How well do first-principles methods describe rock-salt YSe (Fm-3m)?

### Volume
| source | value | notes |
|---|---|---|
| BLYP | 25.33 Å³/atom | calculated |
| LAK | 24.77 Å³/atom | calculated |
| DFT-LDA | 22.39 Å³/atom | calculated |
| SOGGA | 22.79 Å³/atom | calculated |
| M06-SX | 23.8 Å³/atom | calculated |
| GGA-PBEsol | 23.03 Å³/atom | calculated |
| WC | 23.05 Å³/atom | calculated |
| N12 | 22.87 Å³/atom | calculated |
| r2SCAN meta-GGA | 23.88 Å³/atom | calculated |
| GGA-PBE | 24.01 Å³/atom | calculated |
| HSE06 hybrid DFT | 23.61 Å³/atom | calculated |
| TPSS | 23.87 Å³/atom | calculated |
| SevenNet-0 (machine-learned potential) | 24.15 Å³/atom | calculated |
| SCAN | 23.78 Å³/atom | calculated |
| lab | 23.76 Å³/atom | diffraction |
| lab | 23.19 Å³/atom | diffraction |

### Superconducting temperature
| source | value | notes |
|---|---|---|
| anisotropic Eliashberg theory in PBEsol | 4.2 K | calculated |
| r2SCAN, by Allen and Dynes formula | 6.7 K | calculated |
| anisotropic Eliashberg theory in r2SCAN | 6.8 K | calculated |
| isotropic Eliashberg theory in r2SCAN | 6.2 K | calculated |
| r2SCAN, by McMillan's formula | 6.4 K | calculated |
| r2SCAN meta-GGA | 6.2 K | calculated |
| isotropic Eliashberg theory in PBEsol | 3.7 K | calculated |
| lab | 4 K | single crystal |

### Band gap
| source | value | notes |
|---|---|---|
| vdW-DF2 | 0.00 eV | calculated |
| vdW-DF | 0.00 eV | calculated |
| r2SCAN+SOC | 0.00 eV | calculated |
| PW91 | 0.00 eV | calculated |
| GW (G₀W₀@PBE) | 0.00 eV | calculated |
| GGA-PBEsol | 0.00 eV | calculated |
| optB86b-vdW | 0.00 eV | calculated |
| r2SCAN meta-GGA | 0.00 eV | calculated |
| DFT-LDA | 0.00 eV | calculated |
| GGA-PBE | 0.00 eV | calculated |
| rev-vdW-DF2 | 0.00 eV | calculated |
| HSE06 hybrid DFT | 0.00 eV | calculated |
| SCAN | 0.00 eV | calculated |
| PBEsol+SOC | 0.00 eV | calculated |
| lab | 0 eV | a metal, no gap |